Computed values

Task: estimate the the study of doping limits (r²SCAN, against HSE06's band edges) result for rhombohedral AgNO3 (space group R3c, rhombohedral).
Answer: n-type doping limit below the CBM 1.56 eV

When CrTe2 (P-3m1) is measured, the saturation moment per atom is 0.7 μB (magnetisation).
Q: What does r²SCAN+rVV10 give for 1T-CrTe2 (space group P-3m1, trigonal) (remark: the magnetic order is undecided)?
A: The largest local moment is 2.96 μB, the magnetization is 0.38 T, the absolute value of the spin polarization at E_F is 29 % and the FM stabilisation energy against the most favourable competing order is 2 meV per magnetic atom.

Q: What does r²SCAN+rVV10 give for tetragonal HfZrC2 (110) (space group P4/mmm, tetragonal)?
A: The surface energy σ is 2.05 J/m^2.

Task: estimate the r2SCAN meta-GGA result for cubic ZrCu2Zn (210) (space group Fm-3m, cubic).
Answer: work function 3.78 eV

Q: What does r²SCAN+rVV10 give for delafossite AgAlO2 (space group R-3m, rhombohedral)?
A: The bulk modulus B_0 is 179 GPa.

Task: estimate the r²SCAN+U with 0 eV on Mo result for the (121) surface of YMoO3 (space group Pnma) (on: anion, u: Mo 0).
Answer: ΔE_H* (anion site) -0.20 eV

Q: What does r2SCAN meta-GGA give for tetragonal Be7ZnSn8Sb16 (space group I-4, tetragonal)?
A: The crystal density is 5.50 g/cm3, the decomposition energy ΔE_d (compound minus competing phases) is 3 meV atom⁻¹ and the crystal binding energy relative to isolated atoms is 3.01 eV/atom.

Q: What does r²SCAN+rVV10 give for NaCl-type LaTe (temperature: 1500, phases: crystal)?
A: The volume of the crystal at 1500 K from ab initio molecular dynamics is 35.80 A^3/atom.

Q: What does r2SCAN meta-GGA give for a dilute Mo solute in Ti2WRh9 (space group R3m)?
A: The E_sol(Mo) is -1.20 eV, the enthalpy of solution of Mo at saturation is -0.16 eV and the relaxation volume of the Mo solute is 0.1 Å^3.

Q: What does GGA-PBEsol give for tetragonal Ti4NiAg (space group P4/mmm, tetragonal)?
A: The crystal density is 6.44 g/cm3, the decomposition energy ΔE_d (compound minus competing phases) is 0 meV atom⁻¹ and the DOS at the Fermi level is 0.69 per eV per atom.

Task: estimate the r²SCAN+rVV10 result for tetragonal AgCuHgSnSe4 (space group I-4, tetragonal).
Answer: energy cost of the most favourable interchange of two atoms of different species -0.04 eV

Q: What does HSEsol give for triclinic Sc23MoSe24S24 (space group P1, triclinic)?
A: The theoretical electronic band gap is 1.91 eV.

Q: What does G0W0@HSE06 with spin-orbit coupling give for rhombohedral Zn5TeS4 (space group R3m, rhombohedral) (start: HSE06)?
A: The theoretical electronic band gap is 1.45 eV.

Q: What does r2SCAN meta-GGA give for cubic Ti7WCo16Ge8 (space group Fm-3m, cubic)?
A: The largest local moment is 1.27 μB, the magnetization is 0.53 T, the absolute value of the spin polarization at E_F is 100 % and the FM stabilisation energy against the most favourable competing order is 160 meV per magnetic atom.

Task: estimate the HSE06 hybrid DFT result for trigonal K3Tl(SeO3)2 (space group P-3, trigonal).
Answer: theoretical electronic band gap 4.50 eV

Task: estimate the r2SCAN meta-GGA result for scheelite ZrGeO4.
Answer: electronic part of the relative permittivity at the r²SCAN level 4.52

Task: estimate the r2SCAN meta-GGA result for tetragonal BaCu8Si4 (space group I4/mcm, tetragonal).
Answer: crystal density 6.76 g/cm3, decomposition energy ΔE_d (compound minus competing phases) -5 meV atom⁻¹, crystal binding energy relative to isolated atoms 4.22 eV/atom and DOS at the Fermi level 0.17 per eV per atom

Q: What does r²SCAN+rVV10 give for monoclinic Sc3SbTe2 (space group C2/m, monoclinic)?
A: The shear modulus is 38 GPa and the modulus of elasticity in tension is 97 GPa.

Q: What does r²SCAN+U give for triclinic Sr16LaSc7W8O48 (space group P-1, triclinic) (remark: the magnetic order is undecided)?
A: The net magnetization is 0.10 μB per atom.

Q: What does r2SCAN meta-GGA give for B2 CoGa (110) (space group Pm-3m, cubic) (without spin polarization)?
A: The surface energy σ is 1.61 J/m^2.

Task: estimate the r2SCAN meta-GGA result for Mn11Si8 (space group Pnma).
Answer: enthalpy of formation -0.34 eV/atom

Q: What does an optimally tuned hybrid with spin-orbit coupling give for RbLaS4 (space group P4/nbm)?
A: The theoretical electronic band gap is 2.91 eV.

Q: What does GGA-PBEsol give for the (10-12) surface of Sr5Bi3 (space group P63/mcm)?
A: The work function is 3.02 eV.

Task: estimate the r2SCAN meta-GGA result for the Be interstitial (Be_i) in tetragonal MnNi15Zn4 (space group P4/mmm, tetragonal).
Answer: binding energy for single-Be insertion -0.79 eV, ΔV_rel(Be_i) 10.3 Å^3 and net spin moment change of the simulation cell after inserting one beryllium atom -1.28 μB

Q: What does G0W0@r²SCAN (with r²SCAN's spin-orbit coupling added) give for orthorhombic SnGe3O8 (space group Immm, orthorhombic)?
A: The theoretical minimum direct band gap (G0W0+SOC) is 3.88 eV and the theoretical difference between the direct and fundamental band gaps (G0W0+SOC) is 0.00 eV.

Task: estimate the r2SCAN meta-GGA result for monoclinic Ti3Nb2Mo (space group P21/m, monoclinic).
Answer: energy cost of the most favourable interchange of two atoms of different species -0.11 eV

Task: estimate the r²SCAN, against HSE06's band edges result for interstitial O in cubic SrTiO3 (space group Pm-3m).
Answer: acceptor ionisation energy (E_A − E_V) 2.13 eV and depth of the defect's deepest level from the nearer band edge 1.21 eV

Task: estimate the r2SCAN meta-GGA result for monoclinic Ag16Be7NiGe8S32 (space group C2, monoclinic) (remark: the magnetic order is undecided).
Answer: net magnetization 0.03 μB per atom

Q: What does r2SCAN meta-GGA give for hexagonal Sc3InN2 (space group P63/mmc, hexagonal)?
A: The enthalpy of formation is -1.64 eV/atom.

Q: What does r2SCAN meta-GGA give for orthorhombic NiSi (110) (space group Pmmn, orthorhombic)?
A: The H2O adsorption energy ΔE_ads in the molecular state from r2SCAN is -0.19 eV.

Task: estimate the r2SCAN meta-GGA result for rhombohedral La4Ti3O12 (space group R-3, rhombohedral).
Answer: enthalpy of formation -3.65 eV/atom

Q: What does r²SCAN+U give for cubic Y3VO6 (space group Ia-3, cubic) (remark: the magnetic order is undecided)?
A: The largest local moment is 1.62 μB, the magnetization is 0.17 T and the FM stabilisation energy against the most favourable competing order is 0.0 meV per magnetic atom.